Calculated properties

tetragonal Ga2FeTe4 [P-42m, No. 111] | MACE-MPA-0 (machine-learned potential) | volume: 31 Å³/atom
trigonal LuAlO3 [P3m1, No. 156] | DFT (PBE) | volume: 12 Å³/atom
Ga2Al2BP5 [R3m], -3% uniaxial strain along [11-20] | DFT (PBE) | volume: 19 Å³/atom
γ-FeTiH2 [Cmmm, No. 65], (001)-plane biaxial strain: -0.8% | DFT (PBE) | volume: 7 Å³/atom [measured: unstrained FeTiH2 (P2/m): volume 7.78 Å³/atom (diffraction)]